Computed values

BiSrBa (space group Imm2, no. 44) by PET-MAD-S 1.6+D3(BJ) (machine-learned potential) (remark: without LO-TO splitting) => highest Γ-point phonon frequency 115 1/cm
SnTiSrBaO₆ (space group I4̄, no. 82), point defect Sb_Ti, on 1 of 4 sublattice sites by PBEsol (remark: doubtful: the moment doesn't fit the electron count, so bands are partly filled on this k-mesh) => net spin magnetization integrated over the cell 0.759 μB, max. atomic spin moment ms 0.153 μB
Zr₄CN₃ (space group C2/m, no. 12), point defect S_N (site 2 of 2), S doping level: 16.7% by r²SCAN => length of lattice vector a 12.60 angstrom, lattice constant b 3.273 angstrom, c 5.655 angstrom, average of the 6 shortest interatomic distances from the doping site 2.485 angstrom, volume change per atom 5.754 %
cristobalite-type boron orthophosphate (space group I4̄, no. 82), point defect Ge_B, on 1 of 5 sublattice sites by PET-OMat-S (machine-learned potential) => substitution energy 4.42 eV
PbCdNa₂ (space group F4̄3m, no. 216), (110)-oriented surface, film thickness 5.3 Å by r²SCAN => work function Φ 2.74 eV
boron thiophosphate (BPS₄) (space group I4̄, no. 82) by r²SCAN => calculated minimum direct energy gap 2.929 eV; vs experiment: BPS4 (alloy, Ibam): band gap = 3.3 eV (UV-vis-NIR spectroscopy)
Hf₂CN (space group P4/mmm, no. 123) by SevenNet-0 (machine-learned potential) => mean atomic volume 12.1 A^3/atom
Al₇P₂As₅ (space group R3m, no. 160), point defect Ge_As (site 4 of 5), on 1 of 15 sublattice sites by PBE (remark: doubtful: the moment doesn't fit the electron count, so bands are partly filled on this k-mesh) => net spin magnetization integrated over the cell 0.555 μB, max. atomic spin moment ms 0.062 μB
ordered Mg₀.₁₂₅Cd₀.₃₇₅Zn₀.₅O (space group Cm, no. 8), point defect V_Zn⁰ (site 1 of 3), periodic cell with 32 atoms by PBEsol => average outward displacement of the defect's nearest neighbors 0.222 angstrom, maximum host-atom displacement 0.276 angstrom
GeSi3 (space group P-4m2), Co substituting for Si (next to 4 Si), 1 in 24 by LDA (remark: doubtful: it includes the strain energy of another functional's geometry) => substitution energy 1.49 eV
zinc blende carborundum, (110)-oriented surface, H-passivated thin film, t = 9.3 Å by PBEsol => γ (relative to bulk and molecular H₂) -0.043 J/m2
rock salt lead monotelluride, (001)-oriented surface, film thickness 9.6 Å by PBEsol => γ_surf 0.27 J/m2
TaC (space group P63mc), neutral C vacancy (site 2 of 2), 32-atom cell, Ta-rich by r²SCAN (remark: doubtful: it includes the strain energy of another functional's geometry) => formation energy 1.60 eV
wurtzite gallium monoarsenide (space group P6₃mc, no. 186) by HSE06 => calculated maximum gap around the Fermi energy 1.417 eV, calculated E_LUMO − E_HOMO 1.417 eV; vs experiment: GaAs (phase not stated): band gap = 1.4 eV (n+ layer, rounded value)
Al₁₀CuPt₄ (space group I4/mmm, no. 139), point defect V_Al⁰ (site 2 of 3), 30-atom simulation cell, with respect to the elemental phases by PBE => formation energy 2.36 eV
TiGeSi (space group Fdd2), (010) surface, 8.5 Å film by CHGNet 0.3.0 (machine-learned potential) => γ_surf 0.87 J/m2